HSE06 gives a (11-20) slab of magnesium germanium nitride in P3m1 (8.0 Å thin film) a theoretical lowest direct band-gap energy E_dir of 1.970 eV. Experimentally, MgGeN2 (Pna21) has a band gap of 4.28 eV (film, optical transmittance).

LDA predicts that a neutral Se vacancy in Hf3S5Se in P3m1 (36-atom cell, from the pure elements) (remark: doubtful: it includes the strain energy of another functional's geometry) has an energy of formation of 3.70 eV.

r2SCAN predicts that a neutral Se interstitial in Zn6S2Se3Te in Pm (supercell size: 24 atoms, reference: pure elements) has an energy of formation of 2.52 eV.

PBEsol predicts that the neutral Pt vacancy in WPt2 in Immm (in the platinum-rich limit, using a cell of 27 atoms) has an energy of formation of 2.70 eV.

rev-vdW-DF2 gives the neutral Si vacancy (site 3 of 7) in ordered Ge0.25Si1.75C in P3m1 (supercell size: 36 atoms, reference: pure elements) (remark: doubtful) an energy of formation of -2.04 eV.

LDA gives ordered InTe0.5Se0.5 in P4/mmm a volume per atom of 26.3 Å³/atom.

WC predicts that In3GaScAlN6 in Cm has a conduction-band effective mass of 0.16 m_0.

HSEsol gives an isolated sheet of cadmium dichloride a theoretical largest eigenvalue gap in the neighborhood of the Fermi level of 5.190 eV and a theoretical E_LUMO − E_HOMO of 5.190 eV.

LDA predicts that an isolated sheet of WMoSSe3 in Pmn2_1 (3L) (remark: doubtful) has an electron affinity of 3.99 eV.

WC predicts that a (1 0 0) slab of Ru2CoCuAl2 in Cmmm (6.2 Å thin film) has a net magnetization of 0.33 μB/atom.

PBEsol gives Al5GaP2As3Sb in Cm a hole effective mass (harmonic mean over directions) of 0.275 m_0 and a mixing enthalpy with respect to Cm Ga6P2As3Sb and Cm Al6P2As3Sb of 9.370 meV per atom.

PBE gives the (001) surface of rutile-type ZrO2 in P42/mnm (8.1 Å film) an electron affinity of 2.00 eV. Measurements on ZrO2 (phase not stated) find an electron affinity of 2.5 eV.

LAK predicts that an isolated sheet of In3Ga3S3TeSe2 (remark: doubtful) has a valence band maximum below the vacuum level of 5.96 eV.

HSE06@PBE predicts that a (10-10) slab of hexagonal cadmium(II) telluride (12.1 Å thin film) has a theoretical lowest direct band-gap energy E_dir of 1.829 eV. When CdTe (P63mc) is measured, the band gap is 1.47 eV (film, UV-Vis absorption).

PBE gives an isolated sheet of MgZnSn6O8 (remark: doubtful: it includes the strain energy of another functional's geometry) a ΔHf of -1.33 eV atom⁻¹.

PBE gives a (10-10) slab of CsTlI2 in P-3m1 (4.5 Å thin film) a theoretical Eg of 2.77 eV.